formula; symmetry; system; theory; remark; result; lab value
Ge₃S₂Se; No. 164; -; PBE0@PBE; doubtful: the step to a band edge, which was taken from another method's bands, may not hold here; computed band gap 0.28 eV; -
CdZn₅O₆; No. 156; -1% (0001) biaxial strain; GGA-PBE; -; volume 13.0 Å³/atom; -
RuPtNi₂Si₄; No. 6; -; SevenNet-l3i5 (machine-learned potential); -; lowest optical phonon at the zone centre (negative if imaginary) 89.83 cm⁻¹; -
HfZr₂TiS₈; No. 121; -; r²SCAN; -; volume 20.5 Å³/atom; -
FeCoPtNi; No. 47; -; GGA-PBEsol; -; "density of states within about 0.2 eV of the Fermi level 0.714 states/eV per atom; mean Fermi velocity 3.587 10⁵ m/s; spin polarisation near the Fermi level -42.28 %; largest spin moment on one atom 2.849 μB"; -
BaGeSi3O9; P-6c2; -; MACE-MPA-0 (machine-learned potential); -; formation energy -2.81 eV/atom; -
4H-elemental silver; No. 194; -; vdW-DF-cx; -; volume 17.0 Å³/atom; volume = 18.04 Å³/atom (diffraction)
L12 Ni₃Fe; -; +1% (001) biaxial strain; GGA-PBEsol; -; net magnetic moment 1.17 μB/atom; unstrained Ni3Fe (Cu3Au type, Pm-3m): saturation moment per atom = 1.2 μB (ordered, approximate)
1T-hafnium disulphide; -; under biaxial strain of -3.6% in the (0001) plane, other dimensions fixed; GW (G₀W₀@PBE); -; computed band gap 1.33 eV; HfS2 (P-3m1): band gap = 1.96 eV (n-type)
MgCd₂Zn₃O₆; No. 21; -; SevenNet-0 (machine-learned potential); -; formation energy -1.50 eV/atom; -
CdHgMg₂Se₄; No. 25; applied [010]–[100] shear of +4.5%; r²SCAN; -; computed smallest direct gap 1.307 eV; -
HfNiGe₂; No. 59; -; GGA-PBE; -; density of states within about 0.4 eV of the Fermi level 0.424 states/eV per atom; -
RbAgO; No. 129; constrained to the RbKO lattice; r²SCAN; doubtful; hole mass (harmonic mean over directions) 2.277 m_e; -
FeBC; P-6m2; -; GGA-PBE; -; "density of states within about 0.2 eV of the Fermi level 0.302 states/eV per atom; mean Fermi velocity 4.033 10⁵ m/s; spin polarisation near the Fermi level -62.51 %; largest spin moment on one atom 2.610 μB"; -
PbHfO₃ (lead hafnium oxide); No. 99; -; GGA-PBEsol; -; "density 10.28 g/cm³; mean distance to the nearest neighbour 2.134 Å; lattice constant a 4.098 Å; lattice constant c 4.172 Å; shortest distance from Pb to another atom 2.572 Å"; -
HfPtS₄; No. 10; under biaxial strain of +1.6% in the (001) plane, other dimensions fixed; PBE0+D3(BJ); -; computed band gap 2.00 eV; -
ordered Nb₀.₅Ta₀.₅Al₃; No. 12; -1% (001) biaxial strain; GGA-PBE; -; "lattice constant a 9.333 Å; lattice constant b 3.818 Å; lattice constant c 7.740 Å; density 5.737 g/cm³; mean distance to the nearest neighbour 2.716 Å; shortest distance from Al to its first shell of neighbours 2.712 Å"; -
SnWO₅; No. 107; at a pressure of 8 GPa; GGA-PBEsol; -; computed smallest direct gap 2.590 eV; -
cubic lanthanum aluminum oxide; No. 221; ε_[110] = +1.5%, uniaxial; GGA-PBE; doubtful; hole mass (harmonic mean over directions) 0.922 m_e; -
LaAlH₆; No. 166; +0.5% (0001) biaxial strain; GGA-PBEsol; without LO-TO splitting; highest zone-center phonon frequency 1614 cm-1; -
AgGaSeTe; No. 99; constrained to the NaGaSeTe lattice; GGA-PBEsol; -; "density of states within about 0.2 eV of the Fermi level 0.520 states/eV per atom; mean Fermi velocity 5.697 10⁵ m/s"; -
Cu3TaTe4; P-43m; -; PET-OMAD-S (machine-learned potential); -; formation energy -0.20 eV/atom; -
ZrAl₂Pb; No. 25; constrained to the ZrAl₂Sn lattice; GGA-PBE; -; density of states within about 0.2 eV of the Fermi level 0.416 states/eV per atom; -
Pt₂BC₂; No. 139; -; r²SCAN; -; density of states within about 0.2 eV of the Fermi level 0.354 states/eV per atom; -
Al₂GaP₂As; No. 156; +3% (101̄0) biaxial strain; PET-OMAD-S (machine-learned potential); -; "energy relative to the unstrained cell 17.01 meV/atom; mean in-plane stress, positive in tension 4.195 GPa"; -
YSc₂InN₄; No. 139; ε_[110] = -3%, uniaxial; PET-MAD-S 1.6 (machine-learned potential); -; "energy relative to the unstrained cell 11.22 meV/atom; uniaxial stress, positive in tension -9.761 GPa"; -
TiMoRu₃Ni₃; No. 99; -; GGA-PBEsol; -; formation energy -0.19 eV/atom; -
Ta2O5; Cmmm; +2.4% biaxial strain in the (010) plane, other dimensions held; PBE0@PBE; -; computed smallest direct gap 4.907 eV; unstrained Ta2O5 (Amm2): band gap = 4.0 eV (powder, diffuse reflectance)
Rb₃Bi; No. 225; at a pressure of 2 GPa; MACE-MPA-0 (machine-learned potential); -; volume 40.5 Å³/atom; -
Sc₆GaN₇; No. 166; -; PET-OMAD-S+D3(BJ) (machine-learned potential); -; "elastic constant C44 127.2 GPa; Poisson's ratio (Hill average) 0.224; longitudinal speed of sound in a polycrystal 9.154 km/s; transverse speed of sound in a polycrystal 5.458 km/s; elastic Debye temperature 818.8 K"; -
NaCl-type indium(II) telluride; -; ε_[001] = -1%, uniaxial; GGA-PBE; without LO-TO splitting; highest zone-center phonon frequency 89 cm-1; -
YGaSn; P-62m; -; AM05; doubtful: it includes the strain energy of another functional's geometry; formation energy -0.59 eV/atom; -